Computed values

VNbCN [P3m1], neutral Nb vacancy, under -1.5% of biaxial strain in the (0001) plane, 36-atom cell by WC → density of electronic states g(E) within roughly 0.4 eV on either side of the Fermi level 0.441 states/eV per atom
Ge3Si3N8 [R3, rhombohedral], V_Ge^0 center, 28 atoms per supercell by mBJ → total magnetic moment per cell 4 μ_B, largest on-site spin moment 0.589 μ_B
ScAlB2N4 [Pm, monoclinic], V_Al^0 center, 32 atoms per supercell by GGA-PBE → total magnetic moment per cell 1.03 μ_B, largest on-site spin moment 0.250 μ_B
magnesium metagermanate [C2/m, monoclinic], (0 0 1)-oriented surface, thickness t = 6.2 Å by GGA-PBEsol → ⟨dNN⟩ 1.884 Å, vertical distance between the film's topmost and bottommost nuclei 4.199 Å, smallest interatomic separation 1.774 Å
HfZrTiN3 [Imm2], (010) surface, 6.7 Å film by GGA-PBEsol → ⟨dNN⟩ 2.142 Å, vertical distance between the film's topmost and bottommost nuclei 4.608 Å, smallest interatomic separation 2.023 Å
WMo3Se8 [P-6m2], neutral Mo vacancy (site 1 of 2), 36-atom cell by rev-vdW-DF2 (remark: doubtful: the moment doesn't fit the electron count, so bands are partly filled on this k-mesh) → total magnetic moment per cell 0.691 μ_B, largest on-site spin moment 0.106 μ_B
HfSnMoS6, Ga_Sn center in a sheet, substituted fraction x = 1/4 by GGA-PBEsol (remark: doubtful) → theoretical gap between the highest occupied and lowest unoccupied levels 0.186 eV
Al4NiAg3 [R-3m] by GGA-PBEsol (remark: doubtful: it includes the strain energy of another functional's geometry) → enthalpy of formation -0.10 eV atom⁻¹
GeSn2N4 [P21/m, monoclinic] by GGA-PBEsol → bulk modulus 135 GPa
TiMoS2Se2 [P3m1] by rev-vdW-DF2 → density of electronic states g(E) within roughly 0.4 eV on either side of the Fermi level 0.269 states/eV per atom
zinc-blende aluminum arsenide [F-43m, cubic], (1 1 0)-oriented surface, thickness t = 22.3 Å by RPBE → VBM depth below vacuum 5.11 eV [lab value: AlAs (F-43m): ionisation energy 6 eV]
HfTiTe4, V_Hf^0 center in a sheet, 36 atoms per supercell by GGA-PBEsol → vertical distance between the top and bottom atoms 3.604 Å, average outward relaxation of the first-neighbor shell around the defect -0.119 Å, maximum atomic displacement in the host lattice 0.234 Å
RuCuAl4 [P4/mmm, tetragonal], B_i^0 center, 24 atoms per supercell by GGA-PBEsol → density of electronic states g(E) within roughly 0.4 eV on either side of the Fermi level 0.351 states/eV per atom
ThCr2Si2-type YIr2Si2, (1 0 0)-oriented surface, thickness t = 10.0 Å by r²SCAN → surface energy 2.24 J m⁻²
TiTaMo2 [Imm2, orthorhombic], (0 1 0)-oriented surface, thickness t = 8.9 Å by EAM (force field) → surface energy 1.95 J m⁻²
CdZnO2 [Cm, monoclinic], (0 1 0)-oriented surface, thickness t = 5.1 Å by HSE → VBM depth below vacuum 6.68 eV
fluorite-type platinum dialuminide [Fm-3m, cubic], (1 1 1)-oriented surface, thickness t = 3.4 Å by GGA-PBEsol → density of electronic states g(E) within roughly 0.2 eV on either side of the Fermi level 0.548 states/eV per atom
LaBi2FeO6 [R3], Ge substituting for Bi (6-fold site), 1 in 6 by r²SCAN → total magnetic moment per cell 14 μ_B, largest on-site spin moment 3.883 μ_B
MoNi [P4/mmm, tetragonal], (1 0 1)-oriented surface, thickness t = 10.7 Å by vdW-DF-cx → density of electronic states g(E) within roughly 0.2 eV on either side of the Fermi level 1.008 states/eV per atom
Ru3Pt [Imm2] by LDA → density of electronic states g(E) within roughly 0.4 eV on either side of the Fermi level 1.052 states/eV per atom
Al4TeSe2S [P3m1, trigonal], V_Se^0 center (site 1 of 2), pure-element reservoirs, 32-atom supercell by PBE+D3 (remark: doubtful: it includes the strain energy of another functional's geometry) → formation energy E_f 3.43 eV
InGa3As2Sb2 [P3m1] by r²SCAN → enthalpy of formation -0.25 eV atom⁻¹
GeSi5 [P-1, triclinic] by GGA-PBEsol → lattice parameter along the a axis 3.876 Å, unit-cell parameter b 6.715 Å, unit-cell edge length c 10.24 Å
Mn2IrPt [C2/m, monoclinic] by GGA-PBEsol (remark: not the ground state) → magnetic moment per atom 0.75 Bohr magnetons per atom
tin monoxide [Pmn21, orthorhombic], H_i^0 center, 32-atom supercell at +2.4% equibiaxial strain parallel to (010), Sn-rich growth conditions by LDA (remark: doubtful: it includes the strain energy of another functional's geometry) → formation energy E_f 0.56 eV
Sn4Ge9Si3 [P3m1], In substituting for Sn (site 1 of 4), 25% In by PBE+D3(BJ) → theoretical gap between the highest occupied and lowest unoccupied levels 0.000 eV
MnP-type nickel germanide by GGA-PBE (remark: doubtful: it includes the strain energy of another functional's geometry) → enthalpy of formation -0.30 eV atom⁻¹
CoNiSi4 [P4/mmm, tetragonal] by GGA-PBEsol → volume per atom 12.6 A^3/atom
CdCl2-type cadmium bromide, Br_i^0 center, 36 atoms per supercell by vdW-DF-cx (remark: doubtful) → theoretical largest spacing between adjacent energy levels near the Fermi level 0.994 eV [lab value: undoped CdBr2 (R-3m): optical gap 4.96 eV (lowest exciton absorption band)]
Li2Mg3As2Se [P4/mmm, tetragonal] by GGA-PBEsol → density of electronic states g(E) within roughly 0.4 eV on either side of the Fermi level 0.197 states/eV per atom, G_VRH 26.21 GPa, Young's modulus E in the Hill approximation 67.69 GPa, elastic stiffness coefficient c11 85.50 GPa, elastic stiffness coefficient c12 57.94 GPa, elastic stiffness coefficient c13 24.97 GPa
SnSi2Ge [P3m1, trigonal] by r²SCAN → maximum zone-centre phonon frequency ω_max of the modelled cell 386.8 cm-1, ΔE_mix vs. P3m1 SnSi3 and P3m1 SnGe3 16.53 meV atom⁻¹
GeSiO4 [C2221], neutral Ge-on-Si antisite, 24-atom cell, from the pure elements by r²SCAN → formation energy E_f 3.77 eV